DFT results

At the HSE06 level, Mg4CuAg3Sb4 (space group No. 215) (remark: doubtful: it includes the strain energy of another functional's geometry) shows an enthalpy of mixing ΔH_mix from the F-43m end members MgAgSb and MgCuSb of 1.185 meV/atom.
At the r²SCAN level, Ti2V3Mn (space group R-3m) shows a density ρ of 5.938 g cm⁻³, a mean NN distance of 2.517 Å, a lattice parameter a of 5.099 Å, a c-axis length of 11.31 Å and an average distance from the Mn site to its 6 nearest neighbors of 2.391 Å.
According to HSE06, BeOsGe (space group I4mm) (on the lattice of BeOsSi) has a calculated band-gap energy of 1.03 eV.
At the PBEsol level, Mn2InAl (space group No. 123) (lattice fixed to that of Mn2InGa) shows a calculated band-gap energy of 0.00 eV.
At the HSE06 level, Cd3ZnS3Se (space group No. 6) shows a cell volume per atom of 24.8 Å^3/atom.
According to r²SCAN, CdBeSe2 (space group No. 8) (remark: without LO-TO splitting) has a maximum zone-center phonon frequency (no LO-TO splitting) of 495 cm^-1.
At the r²SCAN level, Ti2Ni (space group No. 139) shows a cell volume per atom of 14.4 Å^3/atom. Experimentally, Ti2Ni (Fd-3m) has a volume of 15.11 Å³/atom (diffraction).
According to LDA, MgHfIrGa (space group F-43m) has a formation energy from the elements of -0.60 eV/atom.
At the PET-OMat-S (machine-learned potential) level, Zr3RhAl3Ge2 (space group P-62m) shows a cell volume per atom of 17.6 Å^3/atom.
At the r²SCAN level, TiLi (space group No. 129) (remark: without LO-TO splitting) shows a maximum zone-center phonon frequency (no LO-TO splitting) of 335 cm^-1.
At the r²SCAN level, Ga3AlAs2Bi2 (space group No. 35) shows a mean density of states in a window of roughly ±0.2 eV centred on EF of 0.017 states/eV per atom.
According to PBEsol, In2CuO4 (space group No. 139) has a mean density of states in a window of roughly ±0.2 eV centred on EF of 0.207 states/eV per atom.
At the r²SCAN level, AgAlS2 (silver aluminium sulfide) (space group No. 166) (biaxial ε∥ = -1%, (0001) plane) shows a strain perpendicular to the (0001) plane of 0.265 %.
At the PBEsol+DMFT level, CrNi2Pd (space group No. 123) shows a calculated band-gap energy of 0.00 eV.
According to rVV10, BiSbAlS4Br (space group No. 8) has a lowest q = 0 optical phonon frequency ν_opt (minus sign if imaginary) of 48.92 cm^-1.
At the PET-OMat-S (machine-learned potential) level, Pb2CdS3 (space group No. 164) shows a single-crystal elastic constant C44 of 25.21 GPa, a Poisson's ratio (Hill) of 0.340, a vL (polycrystal) of 3.495 km/s, a polycrystalline transverse sound velocity of 1.720 km/s and a Debye temperature ΘD from the average sound velocity of 197.0 K.